Calculated properties

Formula, Symmetry, Case, Theory, Remark, Result, observed
tetragonal LiBiZr2O6, #123, lattice parameters set to LiBiGe2O6 values, PBE, -, calculated bandgap energy 2.37 eV, -
tetragonal HfZrO4 (HZO), #123, pressure: 4 GPa, mBJ, -, electron effective mass 1.14 m₀, -
monoclinic In3Ga5N8, #6, (001) in-plane biaxial strain of +1%, PBEsol, -, energy difference ΔE with respect to the unstrained lattice 2.329 meV per atom; mean in-plane normal stress in the tension-positive convention 3.021 GPa, -
orthorhombic MnTiO4, #65, -, LDA, not the ground state, calculated bandgap energy 0.00 eV, -
cubic Ba2SnTiO6, #225, (001) in-plane biaxial strain of -2%, PBE, -, frequency of the lowest Γ-point optical mode (negative values denote imaginary frequencies) 91.56 cm-1; mean electronic dielectric constant ε∞ 5.269; n∞ (orientational average) 2.295; ne − no -0.004, -
hexagonal Eu3Pr4Ir3, #186, -, PBE+U, -, formation energy from the elements -0.40 eV per atom, -
HfSiO4, Cmmm, -, PBEsol, -, calculated lowest direct band-gap energy E_dir 1.623 eV, -
C15 ZrW2, -, (001) in-plane biaxial strain of +2.25%, r²SCAN, -, electronic density of states near the Fermi level (within about 0.2 eV) 0.430 states/eV per atom; energy difference ΔE with respect to the unstrained lattice 17.32 meV per atom; mean in-plane normal stress in the tension-positive convention 6.584 GPa, -
Mn2SbPb, P-6m2, -, PBEsol, -, electronic density of states near the Fermi level (within about 0.2 eV) 0.549 states/eV per atom; average Fermi velocity 4.827 10⁵ m/s; spin polarization near the Fermi level -11.62 %; maximum spin magnetic moment on a single atom 3.298 μB, -
monoclinic In2SeS, #6, -3% uniaxial deformation along [100], PBE+D3(BJ), without LO-TO splitting, ω_max(Γ) 287 cm-1, -
tetragonal ScNbO4 (scandium niobate), #119, -, r²SCAN, -, calculated bandgap energy 2.51 eV, "ScNbO4 (P2/c): optical gap = 4.8 eV (from a fit with excitons, not a Tauc plot, at room temperature, by diffuse reflectance, on a powder)"
rhombohedral Sc3InAlN5, #160, (0001) in-plane biaxial strain of +3%, PBEsol, -, V/N 11.4 Å3/atom, -
alpha-germanium selenide, -, -, LDA, -, directionally averaged hole effective mass (harmonic mean) 0.279 m₀, -
trigonal CdZn5Te6, #156, -, PBE, -, V/N 30.6 Å3/atom, -
WMoSe4, P-3m1, +1.5% biaxial strain in the (0001) plane, HSE06@PBE, -, calculated lowest direct band-gap energy E_dir 1.752 eV, "unstrained WMoSe4 (alloy, P63/mmc): smallest direct gap = 1.6 eV (80 K, reflectance)"
tetragonal CdSc2Te4, #82, -3% uniaxial deformation along [001], r²SCAN, -, V/N 37.2 Å3/atom, -
monoclinic AgInCl4, #12, (100) in-plane biaxial strain of +0.75%, PET-OMAD-S+D3(BJ) (machine-learned potential), -, frequency of the lowest Γ-point optical mode (negative values denote imaginary frequencies) 35.86 cm-1, -
orthorhombic NaAs, #19, pressure: 2 GPa, PBEsol, doubtful: the cell may not be fully relaxed, lattice parameter b 6.027 Å; length of lattice vector c 10.21 Å, -
cubic Mg3CTe, #221, (001) in-plane biaxial strain of -1.2%, SevenNet-l3i5 (machine-learned potential), -, energy difference ΔE with respect to the unstrained lattice 2.632 meV per atom; mean in-plane normal stress in the tension-positive convention -1.961 GPa, -
tetragonal Ti2CO2, #119, +3% uniaxial deformation along [100], PBEsol, -, V/N 12.6 Å3/atom, -
Cr5PtNi4, P4/mmm, -, PBEsol, -, electronic density of states near the Fermi level (within about 0.2 eV) 1.350 states/eV per atom; spin polarization near the Fermi level 16.14 %; maximum spin magnetic moment on a single atom 0.341 μB, -
orthorhombic Mo3ReS8, #44, (010) in-plane biaxial strain of -2%, rev-vdW-DF2, -, electronic density of states near the Fermi level (within about 0.4 eV) 0.230 states/eV per atom; energy difference ΔE with respect to the unstrained lattice 10.57 meV per atom; mean in-plane normal stress in the tension-positive convention -4.835 GPa, -
rhombohedral Ga4AlSbAs4, #160, -, SevenNet-0 (machine-learned potential), -, formation energy from the elements -0.32 eV per atom, -
tetragonal Sr2MnS4, #139, -, PBEsol, -, formation energy from the elements -1.38 eV per atom, -